compound, space group, system, theory, remark, volume [A^3/atom], lab value
Ta2Co3Cu, R-3m, -, HSE12, -, 12.6, -
monoclinic Ni4HgSb, "C2/m, monoclinic", -, PBEsol, -, 13.4, -
monoclinic VMoSi2Ge2, "Cm, monoclinic", -, PET-OMat-S (machine-learned potential), -, 14.1, -
orthorhombic HfPbO4, "Cmmm, orthorhombic", -, PET-OMAD-S (machine-learned potential), -, 13.3, -
MgLiVO4, Cmcm, at 2.5 GPa, vdW-DF2, -, 11.0, "MgLiVO4 (Cmcm) at ambient pressure: volume 10.80 Å³/atom (293 K, diffraction)"
monoclinic ordered ZnS0.5Se0.25Te0.25, "Pm, monoclinic", -1.6% uniaxial strain along [100], r2SCAN, -, 22.3, -
rhombohedral B2NSb, "R3m, rhombohedral", -, PBEsol, -, 11.8, -
rhombohedral ordered Ba0.5Ca0.5SO4, "R-3, rhombohedral", -, MACE-MPA-0 (machine-learned potential), -, 14.6, -
trigonal ordered PbSi0.25Ge0.75, "P3m1, trigonal", -, SevenNet-0 (machine-learned potential), -, 33.8, -
scheelite-type strontium molybdate, -, -, PBEsol, -, 14.4, volume 14.71 Å³/atom (diffraction)
RbLiSO4, F-43m, -, PBEsol, -, 16.3, RbLiSO4 (P21/c): volume 15.01 Å³/atom (diffraction)
B2 YAl, -, -, PBEsol, -, 22.6, -
orthorhombic CaMgAg2Zn, "F222, orthorhombic", -, PBEsol, -, 21.0, -
FeB-type TiSi, Pnma, -, MACE-MPA-0 (machine-learned potential), -, 14.7, -
Au2NiSn, P4/mmm, -, r2SCAN, -, 16.7, -
hexagonal RbYS2, "P6_3/mmc, hexagonal", -, rev-vdW-DF2, -, 26.9, "RbYS2 (R-3m): volume 26.95 Å³/atom (302 K, diffraction)"
tetragonal TiPtAu, "P4/nmm, tetragonal", -, r²SCAN+SOC, -, 16.1, -
orthorhombic LiTlCl2, "Cmcm, orthorhombic", -, SevenNet-l3i5 (machine-learned potential), -, 26.8, -
HfYB4, Pmmm, -, SevenNet-l3i5 (machine-learned potential), -, 10.9, -
orthorhombic Y2Ni2In, "Immm, orthorhombic", -, PBEsol, -, 19.4, -
CrB-type yttrium monosilicide, "Cmcm, orthorhombic", -3% uniaxial strain along [010], r2SCAN, -, 21.3, -
trigonal Ti3S2Se4, "P3m1, trigonal", -, r²SCAN+D3(BJ), -, 20.9, -
hexagonal AuZn5, "P-62m, hexagonal", at 7.5 GPa, r2SCAN, -, 13.7, -
Y3AuCu2, P4/mmm, -, PET-MAD-S 1.6 (machine-learned potential), -, 21.6, -
orthorhombic Sc2TiCu3, "Cmmm, orthorhombic", -, MACE-MPA-0 (machine-learned potential), -, 16.3, -
trigonal TiReSSe3, "P3m1, trigonal", -, rVV10, -, 21.2, -
monoclinic Zn4AsPN6, "Cm, monoclinic", +1% biaxial strain in the (010) plane, PET-OMAD-S (machine-learned potential), -, 11.1, -
ZrMo3S6Te2, P3m1, -, BEEF-vdW, -, 22.1, -
cubic PdIn2F6, "Fm-3m, cubic", -, PBEsol, -, 17.0, -
orthorhombic boron nitride (BN), "Fmm2, orthorhombic", at 1 GPa, r²SCAN+rVV10, -, 8.6, BN (F-43m) at ambient pressure: volume 5.91 Å³/atom (diffraction)
rhombohedral TiVO3, "R3c, rhombohedral", -, r2SCAN, not the ground state, 10.3, -
orthorhombic ordered Ga0.75Al0.25Sb, "Amm2, orthorhombic", -, SOGGA, -, 28.4, -